Compound	Symmetry	System	Functional	Remark	Result	measured
SnO2	P3221	-	r2SCAN meta-GGA	-	ΔH_f -1.47 eV per atom	SnO2 (tetragonal, P42/mnm): formation enthalpy -580.7 kJ/mol (298 K)
ordered Ga0.5Al0.5P	R3m, rhombohedral	-	PBE+D3(BJ)	-	hole effective mass m_h* harmonically averaged over directions 0.266 m₀	-
Cu3Sn	P-6m2, hexagonal	-	DFT (PBE)	-	computed electronic band gap 0.00 eV	Cu3Sn (Cmcm): band gap 0 eV (metallic, no gap)
Fe5Co3Mn2	P4/mmm, tetragonal	-	DFT (PBEsol)	-	DOS near E_F (about ±0.2 eV) 0.976 states/eV per atom; spin polarisation near the Fermi level 3.69 %; highest spin moment of any atom 2.678 μB	-
8H-SiC	-	uniaxial [0001] strain of -3%	r2SCAN meta-GGA	-	cell length a 3.088 Å; lattice parameter c 19.53 Å; density 3.303 g/cm3; mean NN distance 1.851 Å; shortest C–neighbor distance in the first coordination shell 1.849 Å; largest C–ligand distance in the first coordination shell 1.880 Å	unstrained SiC (8H, P63mc): a = 3.079, c = 20.147 Å; unstrained SiC (moissanite, P63mc): density 3.22 g/cm³ (single crystal)
ZrWC2	P-6m2, hexagonal	biaxially strained by +2% in the (0001) plane, cell otherwise fixed	DFT (PBEsol)	-	lowest Γ-point phonon frequency excluding acoustic modes (imaginary reported as negative) 127.6 cm-1	-
ordered ReS0.5Se0.5Te	P3m1, trigonal	-	DFT-LDA	doubtful: it includes the strain energy of another functional's geometry	ΔH_f -0.03 eV per atom	-
Ta2VC3	P-3m1, trigonal	-	WC	-	DOS near E_F (about ±0.2 eV) 0.403 states/eV per atom	-
InAlO3	R-3, rhombohedral	-	MACE-MPA-0+D3(BJ) (machine-learned potential)	-	volume per atom 10.6 Å³ per atom	-
MoSTe	-	freestanding sheet, -2% uniaxial strain along the shortest lattice vector	DFT (PBEsol)	doubtful	ionisation energy 5.85 eV	-
NbRh	P4/mmm	-	WC	-	DOS near E_F (about ±0.2 eV) 0.816 states/eV per atom; average band velocity magnitude at E_F 6.124 10⁵ m/s	-
beta-Sn3N4	-	-	PBE0	-	computed electronic band gap 2.10 eV	Sn3N4 (γ, spinel, Fd-3m): band gap 1.6 eV (direct, approximate)
W2MoSi6	C2/m, monoclinic	uniaxial [100] strain of -0.75%	DFT (PBEsol)	-	DOS near E_F (about ±0.2 eV) 0.083 states/eV per atom; total energy per atom referenced to zero strain 1.230 meV/atom; longitudinal stress in uniaxial tension (+) or compression (−) -3.863 GPa	-
Cu2SnO4	Fd-3m	-	r2SCAN meta-GGA	-	volume per atom 11.3 Å³ per atom	-
NiCuAl2	P4/mmm, tetragonal	uniaxial [001] strain of +3%	r2SCAN meta-GGA	without LO-TO splitting	top zone-centre optical mode 340 cm-1	-
ordered In0.5Ga0.5P0.75As0.25	Pmm2, orthorhombic	uniaxial [100] strain of +2%	GLLB-SC	-	electron band mass 0.09 m₀	-